{"formula": "hexagonal PdNi", "sg": "P-6m2", "case": "ε_biax = +1.5% in the (10-10) plane", "xc": "DFT-PBE", "calculated energy band gap [eV]": 0.00}
{"formula": "Fe2SbPSe6", "case": "2D sheet, biaxial in-plane strain ε = +1.5%", "xc": "DFT-PBEsol", "mean NN distance [Å]": 2.334, "thickness d from the bottommost to the topmost atom [Å]": 3.276, "minimum first-shell distance around Sb [Å]": 2.584, "longest Sb–neighbour distance in the first coordination sphere [Å]": 2.743}
{"formula": "rhombohedral ZnHfP2", "sg": "R3m", "case": "pressurized to 1 GPa", "xc": "DFT-PBE", "mean atomic volume [Å³/atom]": 22.7}
{"formula": "trigonal CaMg2Sb2", "sg": "P-3m1", "case": "+1.2% uniaxial deformation along [1-100]", "xc": "PBE0@PBE", "calculated energy band gap [eV]": 1.94}
{"formula": "ZrTiSn2", "sg": "Pmn21", "case": "-2.25% biaxial strain in the (010) plane", "xc": "DFT (LDA)", "mean atomic volume [Å³/atom]": 20.4}
{"formula": "trigonal PbSn2SSe2", "sg": "P3m1", "xc": "DFT-PBEsol", "mean atomic volume [Å³/atom]": 26.1}
{"formula": "monoclinic SnSi2O6", "sg": "C2", "xc": "DFT-r2SCAN", "minimum first-shell distance around Si [Å]": 1.613, "longest Si–neighbour distance in the first coordination sphere [Å]": 1.630}
{"formula": "MgNiO2", "sg": "C2/m", "case": "+1.5% biaxial strain in the (001) plane", "xc": "rigid-ion Morse (force field)", "strain-induced change in total energy [meV per atom]": 4.425, "mean in-plane stress (negative in compression) [GPa]": 4.846}
{"formula": "In5GaN6", "sg": "P31m", "xc": "GFN1-xTB (tight binding)", "second-order elastic constant C44 [GPa]": 25.67, "VRH Poisson's ratio": 0.325, "empirical-model Hv [GPa]": 4.804, "longitudinal wave speed cL in a polycrystal [km/s]": 4.485, "isotropic aggregate VS [km/s]": 2.284, "Debye temperature from elastic constants [K]": 299.2}
{"formula": "Ba3HfTi2O9", "sg": "P4/mmm", "case": "at 3 GPa", "xc": "DFT (LDA)", "remark": "doubtful", "mh* (harmonic average over directions) [m_e]": 1.149}
{"formula": "trigonal W3MoS7Se", "sg": "P3m1", "case": "ε = -1.5% along [1-100], all other strain components zero", "xc": "GFN1-xTB (tight binding)", "remark": "doubtful", "conduction-band effective mass [m_e]": 1.18}
{"formula": "trigonal ScAlN2", "sg": "P3m1", "case": "pressurized to 3 GPa", "xc": "DFT-PBE", "relative volume change [%]": -1.851}
{"formula": "monoclinic CuSbBr4", "sg": "P2/m", "xc": "DFT (LDA)", "ΔHf [eV per atom]": -0.71}
{"formula": "Ir2PtNiSi4", "sg": "Pm", "xc": "DFT-PBEsol", "mean atomic volume [Å³/atom]": 13.9}
{"formula": "tetragonal ScInN2", "sg": "P4/nmm", "xc": "WC", "calculated energy band gap [eV]": 0.46}
{"formula": "orthorhombic ScInAl2N4", "sg": "Aem2", "xc": "TPSS", "conduction-band effective mass [m_e]": 0.28}
{"formula": "tetragonal MgSn3O4", "sg": "P4mm", "case": "pressurized to 0.5 GPa", "xc": "SCAN", "mh* (harmonic average over directions) [m_e]": 0.946}
{"formula": "orthorhombic Sn3C", "sg": "Pmn2_1", "xc": "DFT-PBE", "near-Fermi-level density of states (DOS, window half-width ≈ 0.2 eV) [states/eV per atom]": 0.411}
{"formula": "orthorhombic HfTiSi4", "sg": "Amm2", "xc": "DFT-PBE", "mean atomic volume [Å³/atom]": 15.4}
{"formula": "hexagonal CsTiBr3", "sg": "P6_3/mmc", "case": "+3% uniaxial deformation along [1-100]", "xc": "DFT-PBE", "lattice constant a [Å]": 8.144, "c lattice constant [Å]": 5.992, "volumetric mass density [g/cm³]": 4.137, "mean NN distance [Å]": 2.914, "minimum first-shell distance around Cs [Å]": 3.836, "longest Cs–neighbour distance in the first coordination sphere [Å]": 4.095, "measured": "unstrained CsTiBr3 (P63/mmc): a = 7.656, c = 6.357 Å (diffraction)"}
{"formula": "rhombohedral Co2Cu3Al2", "sg": "R3m", "case": "ε_biax = +0.5% in the (0001) plane", "xc": "EAM (force field)", "strain-induced change in total energy [meV per atom]": 0.315, "mean in-plane stress (negative in compression) [GPa]": 0.784}
{"formula": "tetragonal Hf3ZrO8", "sg": "P-4m2", "case": "ε_biax = -2.4% in the (001) plane", "xc": "DFT-PBE", "mean atomic volume [Å³/atom]": 10.9}
{"formula": "hexagonal ZnSnS2", "sg": "P-6m2", "xc": "rev-vdW-DF2", "volumetric mass density [g/cm³]": 3.732, "mean NN distance [Å]": 2.433, "lattice constant a [Å]": 3.837, "c lattice constant [Å]": 17.33, "mean Zn-site bond distance (CN = 3) [Å]": 2.233}
{"formula": "Co5Ag6Ir", "sg": "P3m1", "xc": "DFT-PBE", "mean atomic volume [Å³/atom]": 14.8}